First-principles data

Compound & Symmetry & System & Method & Remark & Theoretical energy gap [eV] & experiment \\
\hline
tetragonal zirconium platinum cobalt silicide Zr2PtCo3Si4 & P-4m2 & - & PBEsol+DMFT & - & 0.00 & - \\
rhombohedral Al2Zr6BC & R-3m & 2/2 SL & DFT-PBEsol & - & 0.00 & - \\
tetragonal yttrium scandium nitride YScN2 & P4/nmm & 2/2 SL & DFT-HSE06 & - & 1.02 & - \\
Pt2Mo-type VNi2 & Immm & - & DFT-PBEsol & - & 0.00 & - \\
orthorhombic VTaTiZrN2 & Pmm2 & 1/1 SL & HLE17 & - & 0.00 & - \\
BSe & - & sheet, two layers, turned 180°, Se over Se & HSE06+D3 & - & 3.42 & - \\
tetragonal LiBSe2 & I-42d & - & r2SCAN+D4 & - & 2.36 & - \\
monoclinic AuAgK2Rb2P2 & Pm & 2/2 SL & PBE0 & - & 2.35 & - \\
Heusler Ru2VSi & - & - & MS2 & not the ground state & 0.00 & - \\
tetragonal rubidium silver gold carbide Rb2AgAuC4 & P-4m2 & 2/2 SL & GW (G0W0 from r2SCAN) & - & 3.99 & - \\
Sc2RuCu & Fm-3m & - & DFT-PBEsol & - & 0.00 & - \\
β-Sn & I41/amd & - & DFT-HSE06 & - & 0.00 & band gap = 0 eV (a metal, no gap) \\